Q: What does DFT (PBEsol) give for Na2CuSiS2Se2 (Fmm2)?
A: The density of states within about 0.2 eV of the Fermi energy is 0.520 states/eV per atom.

Q: What does rev-vdW-DF2 give for CuMoTi$_2$ (P4/mmm)?
A: The density of states within about 0.2 eV of the Fermi energy is 0.982 states/eV per atom and the mean Fermi speed is 3.068 10⁵ m/s.

Q: What does WC give for Al$_2$PtRh (P4/mmm)?
A: The density of states within about 0.2 eV of the Fermi energy is 0.258 states/eV per atom and the mean Fermi speed is 8.670 10⁵ m/s.

Task: estimate the r2SCAN+D3(BJ)-ATM+SOC result for HfPd2Ag (P4/mmm).
Answer: density of states within about 0.2 eV of the Fermi energy 0.713 states/eV per atom and mean Fermi speed 3.976 10⁵ m/s

Q: What does vdW-DF3-opt1 give for Nb2VCN2 (Cm)?
A: The density of states within about 0.2 eV of the Fermi energy is 0.507 states/eV per atom.

Task: estimate the DFT (PBEsol) result for InTi$_5$ (P-62m) (-0.5% (0001) biaxial strain).
Answer: density of states within about 0.2 eV of the Fermi energy 0.926 states/eV per atom, ΔE vs. the undeformed cell 0.611 meV per atom and average in-plane stress (σ$_{xx}$ + σ$_{yy}$)/2 (tensile > 0) -1.148 GPa

Task: estimate the optB88-vdW+U result for Hf$_2$KO$_6$Sr (P4/mmm) (at the lattice parameters of KSrNb$_2$O$_6$).
Answer: density of states within about 0.2 eV of the Fermi energy 0.568 states/eV per atom

Q: What does optPBE-vdW give for SbSc$_2$Te (P-6m2)?
A: The density of states within about 0.2 eV of the Fermi energy is 0.515 states/eV per atom and the mean Fermi speed is 4.023 10⁵ m/s.

Q: What does HISS+SOC give for AuBa$_2$ (P-3m1)?
A: The density of states within about 0.2 eV of the Fermi energy is 0.741 states/eV per atom and the mean Fermi speed is 4.494 10⁵ m/s.

Q: What does r2SCAN+SOC give for CSbSc$_2$ (P6$_3$/mmc) (at the lattice parameters of Ti$_2$CSb)?
A: The density of states within about 0.2 eV of the Fermi energy is 0.238 states/eV per atom.

Q: What does DFT (PBEsol) give for HfYZr$_2$ (P4/mmm)?
A: The density of states within about 0.2 eV of the Fermi energy is 1.520 states/eV per atom, the mean Fermi speed is 3.595 10⁵ m/s, the polycrystalline shear modulus in the Voigt-Reuss-Hill approximation is 37.02 GPa, the isotropic Young's modulus in the Voigt–Reuss–Hill (VRH) scheme is 96.41 GPa, the elastic constant C$_{11}$ is 113.1 GPa and the elastic constant C$_{12}$ is 66.20 GPa.

Task: estimate the mBEEF result for TiHfNbC3 (Imm2).
Answer: density of states within about 0.2 eV of the Fermi energy 0.256 states/eV per atom

Task: estimate the HSE06 hybrid DFT result for RhYZn (Cmcm).
Answer: density of states within about 0.2 eV of the Fermi energy 0.442 states/eV per atom

Q: What does DFT (PBEsol) give for CuSnY$_2$ (P4/mmm)?
A: The density of states within about 0.2 eV of the Fermi energy is 0.909 states/eV per atom, the mean Fermi speed is 2.830 10⁵ m/s, the polycrystalline shear modulus in the Voigt-Reuss-Hill approximation is 28.32 GPa, the isotropic Young's modulus in the Voigt–Reuss–Hill (VRH) scheme is 75.11 GPa, the elastic constant C$_{11}$ is 113.2 GPa and the elastic constant C$_{12}$ is 33.14 GPa.

Q: What does HSE06 hybrid DFT give for 2H-metallic silver (+2% (11-20) biaxial strain)?
A: The density of states within about 0.2 eV of the Fermi energy is 0.254 states/eV per atom, the mean Fermi speed is 14.66 10⁵ m/s, the ΔE vs. the undeformed cell is 4.237 meV per atom and the average in-plane stress (σ$_{xx}$ + σ$_{yy}$)/2 (tensile > 0) is 1.976 GPa.

Task: estimate the DFT (PBEsol) result for AgTi$_2$ (I4/mmm) (uniaxial strain ε = -0.5% along [001]).
Answer: density of states within about 0.2 eV of the Fermi energy 0.708 states/eV per atom, mean Fermi speed 3.260 10⁵ m/s, ΔE vs. the undeformed cell -0.055 meV per atom and uniaxial stress (tension positive) -0.195 GPa

Task: estimate the DFT (PBEsol) result for MnGe (P213) (at 10 GPa).
Answer: density of states within about 0.2 eV of the Fermi energy 0.760 states/eV per atom, spin polarization P close to the Fermi level -33.04 % and maximum local spin moment 1.050 Bohr magnetons
When MnGe (B20, P213) at ambient pressure is measured, the ordered moment is 1.81 μB (for Mn, neutron powder diffraction).

Q: What does HSE06 hybrid DFT give for Zr4RuAlC2 (P-6m2)?
A: The density of states within about 0.2 eV of the Fermi energy is 0.492 states/eV per atom.

Q: What does r2SCAN+rVV10 give for Sn3Si7 (I-4m2) (-1.5% biaxial strain in the (001) plane, other dimensions held)?
A: The density of states within about 0.2 eV of the Fermi energy is 0.121 states/eV per atom, the ΔE vs. the undeformed cell is 6.299 meV per atom and the average in-plane stress (σ$_{xx}$ + σ$_{yy}$)/2 (tensile > 0) is -2.856 GPa.

Task: estimate the DFT (PBEsol) result for Al$_3$CuSn$_2$Zr$_3$ (P-62m) (remark: doubtful: the average over energy may be far from the value at the Fermi level itself, and can even change the other way).
Answer: density of states within about 0.2 eV of the Fermi energy 0.242 states/eV per atom

Task: estimate the WC result for iridium monoboride (IrB) (Pnma).
Answer: density of states within about 0.2 eV of the Fermi energy 0.116 states/eV per atom

Task: estimate the vdW-DF-cx result for HfHgTi (P4/nmm).
Answer: density of states within about 0.2 eV of the Fermi energy 1.071 states/eV per atom

Q: What does vdW-DF-C09 give for YFO (YFeO$_3$) (R-3c) (at the lattice parameters of LaFeO$_3$)?
A: The density of states within about 0.2 eV of the Fermi energy is 0.664 states/eV per atom, the spin polarization P close to the Fermi level is -55.20 % and the maximum local spin moment is 3.453 Bohr magnetons.

Q: What does r2SCAN meta-GGA give for CVZr (P2$_1$/m) (at the lattice parameters of NbVC)?
A: The density of states within about 0.2 eV of the Fermi energy is 0.725 states/eV per atom, the intraband plasma frequency ω$_p$ (isotropic average) is 3.834 eV and the ⟨ρλ⟩ (orientational average) is 11.20 10⁻¹⁶ Ω m².